Crystal & Symmetry & Theory & Result & expt. \\
\hline
EuZn$_2$Sb$_2$ & P-3m1, No. 164 & r2SCAN+rVV10 & Eu local moment 6.88 Bohr magnetons & - \\
IrFeZr$_{2}$ & Fm-3m, #225 & r2SCAN & Zr local moment -0.28 Bohr magnetons; Fe local moment 1.98 Bohr magnetons; Ir local moment 0.20 Bohr magnetons & - \\
CrRb$_{4}$Se$_{4}$ & P4$_{2}$/nmc, #137 & r2SCAN+rVV10 & Cr local moment 2.04 Bohr magnetons; Se local moment -0.05 Bohr magnetons & - \\
spinel mercury chromite & - & r2SCAN+U & Cr local moment 2.50 Bohr magnetons & ordered moment = 1.74 μB (for Cr, assuming a single magnetic phase, at a low temperature, by neutron diffraction, on a polycrystal) \\